{"formula": "CoAl2F9", "sg": "P-3m1", "xc": "r²SCAN+U", "remark": "the magnetic order is undecided", "max. atomic moment [μ_B]": 3.20, "spontaneous magnetization [T]": 0.00, "lowest energy among non-FM spin configurations, referenced to FM [meV per magnetic atom]": -3}
{"formula": "Na3PO4", "sg": "I-42d", "case": "metal: Na, start: crystal", "xc": "DFT-r2SCAN", "onset voltage of reduction relative to sodium [V]": 0.00, "first-step Na uptake capacity [mAh/g]": 0, "first-step Na extraction capacity [mAh/g]": 163}
{"formula": "otavite (CdCO3)", "sg": "R-3c", "xc": "r²SCAN+rVV10", "volume per atom [Å^3/atom]": 11.3, "lab value": "volume = 11.39 Å³/atom (diffraction)"}
{"formula": "LiMgCo₄ intermetallic", "sg": "F4̄3m, No. 216", "xc": "DFT-r2SCAN", "max. atomic moment [μ_B]": 1.89, "spontaneous magnetization [T]": 1.00, "unsigned degree of spin polarisation at EF [%]": 60, "lowest energy among non-FM spin configurations, referenced to FM [meV per magnetic atom]": 128.2}